Compound, Symmetry, Case, Method, Result, expt.
trigonal SnSSe, "P3m1, #156", "P3m1 chemical order, 10% hetero-pairs", r²SCAN+D3(BJ), energy relative to the P3m1 ordering with 40% unlike pairs -1.513 meV atom⁻¹, -
Heusler LiPd2Ge, "Fm-3m, #225", -, DFT-PBEsol, bulk elastic modulus 142 GPa, -
BC8 Ge, -, -, Tersoff (force field), atomic volume 21.0 Å^3/atom, Ge (Fd-3m): volume = 22.63 Å³/atom (diffraction)
orthorhombic GeSc2SeTe3, "Imm2, #44", -1.5% uniaxial strain parallel to [010], PET-OMAD-S+D3(BJ) (machine-learned potential), atomic volume 25.1 Å^3/atom, -